| Compound | Space group | System | Theory | Remark | Maximum zone-center phonon frequency (no LO-TO splitting) [cm-1] | experiment |
|---|---|---|---|---|---|---|
| NaLi2MoF6 | R-3 | -3% uniaxial strain along [0001] | r²SCAN | without LO-TO splitting | 538 | - |
| zirconium titanium germanide (ZrTiGe) | P-62m, no. 189 | - | PET-OMat-S (machine-learned potential) | without LO-TO splitting | 308 | - |
| Zn2HgSe3 | I212121 | - | r²SCAN | without LO-TO splitting | 217 | - |
| Ga2CuAsS2 | I-4m2, no. 119 | uniaxial [100] strain of -2% | HSE06 | without LO-TO splitting | 358 | - |
| Gd2Si2O7 | C2/m | -0.75% biaxial strain in the (100) plane | PBEsol | without LO-TO splitting | 1037 | - |
| Mn2As | P4/nmm | +3% uniaxial strain along [100], other dimensions held | PBEsol | without LO-TO splitting | 318 | - |
| Cu3Au-type Pt3Ti | - | - | HISS+SOC | without LO-TO splitting | 180 | - |
| La3As2O | Immm, no. 71 | - | SevenNet-0 (machine-learned potential) | without LO-TO splitting | 186 | - |
| lanthanum lead oxide (La6Pb3O2) | I4/mmm, no. 139 | using the La6Sn3O2 cell parameters | r²SCAN | without LO-TO splitting | 285 | - |
| GaAlIn4P2As4 | Cm, no. 8 | (001) biaxial strain, ε = -0.75% | HSE06 | without LO-TO splitting | 364 | - |
| ScPd2Ag intermetallic | P4/mmm, no. 123 | - | r²SCAN | without LO-TO splitting | 211 | - |
| scrutinyite (PbO2) | - | uniaxial [100] strain of -1% | r²SCAN | without LO-TO splitting | 625 | unstrained PbO2 (P42/mnm): highest zone-centre phonon 653 cm⁻¹ (Raman) |
| SrGa4 | I4/mmm | - | HSE06 | without LO-TO splitting | 225 | - |
| titanium molybdenum carbide (Ti2Mo2C3) | C2/m, no. 12 | (001) biaxial strain, ε = +2.25% | r²SCAN | without LO-TO splitting | 718 | - |
| Pd3Au intermetallic | I4/mmm, no. 139 | - | HSE06 | without LO-TO splitting | 195 | - |
| AlIn3P2As2 | Amm2, no. 38 | uniaxial [001] strain of +1% | PBEsol | without LO-TO splitting | 363 | - |
| ordered Sn0.5Ge0.5Se2 | C2/m, no. 12 | - | BEEF-vdW | without LO-TO splitting | 259 | - |
| cesium lithium rhodium chloride (CsLi2RhCl6) | R-3, no. 148 | - | r²SCAN | without LO-TO splitting | 343 | - |
| MnCo intermetallic | Pmma, no. 51 | (001) biaxial strain, ε = +1% | HSE06 | without LO-TO splitting | 308 | - |
| cadmium lead selenide (CdPb2Se3) | P-3m1, no. 164 | - | PBEsol | without LO-TO splitting | 153 | - |
| Hg3PtSn8 intermetallic | Pm-3m, no. 221 | using the Zn3PtSn8 cell parameters | HSE06 | without LO-TO splitting | 158 | - |
| Zn3PI3 | Pm, no. 6 | uniaxial [100] strain of -3.6% | r²SCAN | without LO-TO splitting | 384 | - |
| TiPtZnIn | F-43m | on the lattice of TiNiZnIn | PBEsol | without LO-TO splitting | 232 | - |
| Ga3BN2P2 | P-4m2, no. 115 | - | PBEsol | without LO-TO splitting | 709 | - |